Computed values

- CdNi2O4 (R-3m): r2SCAN meta-GGA (remark: the magnetic order is undecided) maximum local moment m_max 1.12 μ_B, saturation magnetisation μ_0M_s 0.00 T, abs((N_↑ − N_↓)/(N_↑ + N_↓)) at EF 0.00 %
- lithium indium telluride (LiInTe2) (Pmc2_1, No. 26): r²SCAN+rVV10 lowest optical phonon frequency at Γ 29 cm-1, highest zone-centre phonon wavenumber with the longitudinal-optical (LO) correction 349 cm-1
- FrLuO2 (Pbca), temperature: 300: Boltzmann equation in r²SCAN+rVV10 r2SCAN BTE mode-averaged phonon linewidth normalized by frequency at 300 K 14.00 %
- delta-molybdenum mononitride (P6_3mc, No. 186): r2SCAN meta-GGA volume 10 A^3/atom; vs observed: volume = 10.01 Å³/atom (diffraction)
- B2 LaMg: GGA-PBEsol compression modulus 37 GPa
- indium niobium nitride (InNb6N3) (P6_3/mmc, No. 194), spin-orbit: if heavy: isotropic Eliashberg theory in r²SCAN superconducting transition temperature from isotropic Eliashberg theory 9.8 K
- GaSi4As (Imm2, No. 44), temperature: 300: r2SCAN meta-GGA lattice thermal conductivity along the most conductive direction at 300 K (BTE, r2SCAN) 59.20 W/(m·K), r2SCAN-BTE orientationally averaged lattice thermal conductivity at 300 K in the isotopically pure limit 47.62 W/(m·K), four-phonon scattering rate of heat-carrying phonons normalized to their total rate at 300 K (Boltzmann equation, r2SCAN functional) 6.2 %, Λ50 at 300 K (phonon BTE, r2SCAN) 379.8 nm, lattice thermal conductivity along the a axis at 300 K from the Boltzmann transport equation with r2SCAN 59.20 W/(m·K), lattice thermal cond. κ_latt ∥ b (T = 300 K, r2SCAN, Boltzmann eq.) 40.96 W/(m·K)
- Ag3SF2 (Immm, No. 71): r2SCAN meta-GGA plasma energy ħω_p (r2SCAN) 2.96 eV, r2SCAN square-wire resistivity ρ (w = 8 nm, T = 300 K) 31.6 micro-ohm cm, phonon-limited resistivity at 77 K from the Ziman formula (r2SCAN) 14.83 micro-ohm cm, Drude mean free time of electrons at 300 K from the r2SCAN functional 7.3 fs, temperature coefficient of resistivity (TCR) due to electron-phonon scattering at 300 K, calculated with r2SCAN 0.351 % per K, resistivity anisotropy ρ_max/ρ_min 26.51